| formula | space group | case | functional | atomic volume [Å³/atom] | expt. |
|---|---|---|---|---|---|
| SnTe2O6 | Pa-3 | - | AM05 | 17.4 | - |
| Hf3SiO8 | C2/m | under biaxial strain of +2% in the (010) plane | MACE-MPA-0 (machine-learned potential) | 11.7 | - |
| SrVN2 | P4/nmm | at 20 GPa | PET-MAD-S 1.6 (machine-learned potential) | 12.2 | - |
| BaSrTi2O6 | Amm2 | -1.5% uniaxial strain along [001] | PBE | 12.8 | - |
| Zr3TiO6Te2 | Pm | - | PBE | 17.3 | - |
| silver tetrafluoroaurate | I4/mcm | - | PET-MAD-S 1.6 (machine-learned potential) | 14.8 | volume = 15.12 Å³/atom (diffraction) |
| Pb2HfTiO6 | P4mm | - | PBE | 13.8 | - |
| Ti3V2N5 | R-3m | at 5 GPa | r2SCAN | 9.0 | - |
| Hf2Zr3N5 | R-3m | under biaxial strain of -1.5% in the (0001) plane | PET-MAD-S 1.6 (machine-learned potential) | 11.8 | - |
| fluorite-type lanthanum dihydride | Fm-3m | - | PBEsol | 14.6 | volume = 15.00 Å³/atom (diffraction) |
| mixed-valence perovskite CsAuCl3 | - | - | PET-OMat-S (machine-learned potential) | 33.1 | volume = 30.49 Å³/atom (diffraction) |
| B2NP | P3m1 | +0.5% uniaxial strain along [1-100] | GFN1-xTB (tight binding) | 9.0 | - |